Ce15B8N25 (R-3c) by r2SCAN => cohesive energy (E_c) 6.37 eV atom⁻¹
C14 YOs2 (P63/mmc) by r²SCAN0 => heat of formation -0.30 eV atom⁻¹; vs experiment: formation enthalpy -74.4 kJ/mol (powder, direct synthesis calorimetry at 1473 K)
Ni2VGa (Fm-3m) by optB86b-vdW => spin moment at the Ni site 0.00 Bohr magnetons, spin moment at the V site 0.00 Bohr magnetons
Bi12TiO20 (I23) by r2SCAN => lattice parameter a 10.217 Å; vs experiment: a = 10.176 Å (γ, bcc sillenite)
1T-nickel ditelluride (P-3m1) by PBE => spin moment at the Ni site 0.00 Bohr magnetons
rock-salt LiCl (Fm-3m), on the r2SCAN structure by HSE06 => calculated band gap 7.78 eV; vs experiment: band gap 9.4 eV (NaCl structure)
RhGa3 (P42/mnm) by PBE => heat of formation -0.42 eV atom⁻¹; vs experiment: formation enthalpy -179 kJ/mol (by direct synthesis calorimetry)
Hf2InC MAX phase (P63/mmc) by MS2 => longitudinal velocity of sound 4.89 km s⁻¹, shear wave velocity 2.95 km s⁻¹, Debye temperature (Θ_D) 375 K; vs experiment: Debye temperature 330 K (211 MAX phase, calorimetric)
ErPdBi (F-43m) by HSE06+D3 (remark: 4f levels left out) => calculated lowest direct bandgap 0.48 eV
rock-salt ytterbium(II) sulfide by optB86b-vdW => volume per atom 21.0 Å^3/atom; vs experiment: volume 22.87 Å³/atom (diffraction)
Li2B4O7 (dilithium tetraborate) (I41cd) by r2SCAN => G_iso 45.8 GPa, Young's modulus (isotropic average) 101 GPa, ν (polycrystalline) 0.106, C11 129 GPa, C12 -3.5 GPa, C13 27.1 GPa; vs experiment: C11 128.4 GPa (single crystal, 298 K), C12 3.57 GPa (tetragonal (4mm), single crystal), C13 30 GPa (single crystal)
BaY2CuO5 (Pnma) by r²SCAN0 => volume per atom 13.5 Å^3/atom; vs experiment: volume 13.65 Å³/atom (diffraction)
cubic rubidium tetrahydroborate (F-43m) by r²SCAN+rVV10 => lattice parameter a 6.861 Å
SmScO3 (samarium scandium oxide) (Pnma) by r2SCAN => electronic contribution to the dielectric constant 4.47
wittichenite (BiCu3S3), geometry: r2SCAN by r²SCAN0 => calculated lowest direct bandgap 2.71 eV; vs experiment: BiCu3S3 (P212121): smallest direct gap 1.18 eV (film, 80 K, optical absorption onset)
tetragonal Mn2Sb (P4/nmm) by optB88-vdW => volume per atom 16.5 Å^3/atom; vs experiment: volume 18.17 Å³/atom (diffraction)
RbAuI3 (C2/m), using the r2SCAN-rVV10 relaxed structure by B3LYP (remark: it relaxed far from the starting structure) => calculated lowest direct bandgap 1.29 eV
Bi12SiO20 (bismuth silicon oxide) (I23) by HSEsol => K_0 67 GPa; vs experiment: bulk modulus 63 GPa (powder, synchrotron X-ray diffraction under pressure)
P2Se5 (diphosphorus pentaselenide) (P21/c) by MS2 => lattice parameter a 7.037 Å, b 21.442 Å, c-axis lattice parameter 5.962 Å, interaxial angle β 113.99 deg
marokite (CaMn2O4) by PBEsol => longitudinal velocity of sound 6.58 km s⁻¹, shear wave velocity 3.81 km s⁻¹, Debye temperature (Θ_D) 569 K
Pd2TiIn (Fm-3m) by HSE06 => volume per atom 16.5 Å^3/atom
Pd3Pb (Pm-3m) by AM05 => lattice parameter a 4.033 Å; vs experiment: a = 4.01 Å (L1_2 (AuCu3 type))
Cs2In2(Te4O10)(TeO3)2 (P-1) by BLYP => lattice parameter a 5.972 Å, b 8.207 Å, c-axis lattice parameter 11.660 Å, α 79.47 deg, interaxial angle β 89.65 deg, unit-cell parameter γ 71.82 deg
K2Mo3O10 (dipotassium trimolybdate) (C2/c) by PBE => heat of formation -2.08 eV atom⁻¹